Computed values

We ran DFT-PBE on elpasolite dipotassium sodium aluminum hexafluoride (+2% biaxial strain parallel to (111), zero out-of-plane strain) and found that its mean electron mass is 0.54 m_e.
When 3R-moly disulfide (uniaxial strain ∥ [11-20]: +2.4%) is calculated with GFN1-xTB (tight binding) (remark: doubtful: it relaxed to a cell whose proportions differ from the given one's by over 8%), the lowest optical phonon at the zone centre (negative if imaginary) is 232.0 cm⁻¹.
We ran mBJ on cubic perovskite barium metatitanate (shear strain of +5.4% between the [110] and [001] directions) and found that its mean electron mass is 0.76 m_e. In the lab, BaTiO3 (P4mm) shows an electron mass of 6.5 m_e (n-type).
We ran rigid-ion Morse (force field) on magnesium metasilicate (MgSiO3) (R3c, rhombohedral) and found that its volume is 8.9 Å³/atom. In the lab, MgSiO3 (Pbca) shows a volume of 10.39 Å³/atom (diffraction).
When PbRuSe4 (Cmmm, orthorhombic) is calculated with DFT-PBE, the energy of formation is 0.06 eV/atom.
We ran DFT-PBEsol on PbSn4SeTe4 (I4/mmm, tetragonal) (biaxial ε∥ = +2%, (001) plane) and found that its volume is 31.7 Å³/atom.
We ran DFT-PBE on Bi2IrFeO6 (P4mm, tetragonal) and found that its volume is 13.5 Å³/atom.
When SiGe (I-4m2, tetragonal) is calculated with DFT-PBEsol, the elastic Debye temperature is 447.3 K.
When an isolated sheet of ScAsSe2Te (lattice fixed to that of ScSbSe2Te) is calculated with DFT-PBE, the mean distance to the nearest neighbour is 2.780 Å, the height between the outermost atoms is 6.366 Å and the mean distance from the As site to its 6 nearest neighbours is 2.812 Å.
We ran SevenNet-l3i5 (machine-learned potential) on InGaAl4N6 (Cm, monoclinic) (uniaxial strain ∥ [010]: -1.5%) and found that its volume is 11.5 Å³/atom.
We ran DFT-PBE on Sc3InAl4N8 (R-3m, rhombohedral) and found that its density is 4.791 g/cm³, its mean distance to the nearest neighbour is 2.122 Å, its lattice constant a is 6.123 Å, its lattice constant c is 15.04 Å and its mean distance from the In site to its 6 nearest neighbours is 2.265 Å.
When rock-salt zirconium(III) nitride (Fm-3m, cubic) (biaxial ε∥ = +3%, (001) plane) is calculated with DFT-r2SCAN, the volume is 12.7 Å³/atom. In experiments on unstrained ZrN (Fm-3m), the volume is 11.99 Å³/atom (diffraction).
We ran GFN1-xTB (tight binding) on GaAl7P8 (Pm, monoclinic) (uniaxial strain ∥ [010]: -2%) and found that its volume is 21.3 Å³/atom.
We ran DFT-PBEsol on Ca6SnO8 (Fm-3m) and found that its hole mass (harmonic mean over directions) is 1.047 m_e.
When MgCdZnO3 (Imm2, orthorhombic) (uniaxial strain ∥ [100]: -3%) is calculated with MACE-MPA-0 (machine-learned potential), the energy relative to the unstrained cell is 3.962 meV/atom and the uniaxial stress, positive in tension is -3.126 GPa.
We ran r2SCAN+rVV10 on lutetium orthoaluminate (LuAlO3) (R3c, rhombohedral) (remark: doubtful: it includes the strain energy of another functional's geometry) and found that its energy of formation is -3.77 eV/atom.
When zirconium(IV) oxide (ZrO2) (P42/nmc, tetragonal) (uniaxial strain ∥ [001]: +1.2%) is calculated with HSE06@PBE, the calculated smallest direct gap is 6.214 eV. Experiment gives ZrO2 (tetragonal, P42/nmc) a smallest direct gap of 5.87 eV (film, nanostructure, 5 nm layers in Al2O3 nanolaminate, Al2O3 absorption subtracted, optical transmission and reflection).
When Cs2PtC2 (P-3m1, trigonal) (uniaxial strain ∥ [0001]: +3%) is calculated with DFT-PBEsol, the mean transverse strain is -0.542 %.
We ran DFT-PBEsol on HfTi2O6 (C2, monoclinic) and found that its calculated band gap is 3.80 eV.
We ran PET-OMat-S (machine-learned potential) on TiMo3Fe8 (P3m1, trigonal) (uniaxial strain ∥ [0001]: -1%) and found that its volume is 12.2 Å³/atom.
When chromium orthoniobate (CrNbO4) (I-4m2, tetragonal) (biaxial ε∥ = +0.5%, (110) plane) is calculated with r2SCAN+rVV10, the largest spin moment on one atom is 2.853 μB.
When technetium mononitride (TcN) (Pm-3m, cubic) (at a pressure of 3 GPa) is calculated with DFT-PBE, the density of states within about 0.2 eV of the Fermi level is 0.654 states/eV per atom.
We ran r2SCAN+rVV10 on paraelectric SbSI (Pnma) (+2.4% uniaxial strain along [010], other dimensions held) and found that its energy relative to the unstrained cell is 3.244 meV/atom and its uniaxial stress, positive in tension is 1.455 GPa.
We ran PBE+D3 on In2Si2O7 (C2/m) (+2.4% uniaxial strain along [100]) and found that its energy relative to the unstrained cell is 4.156 meV/atom and its uniaxial stress, positive in tension is 4.434 GPa.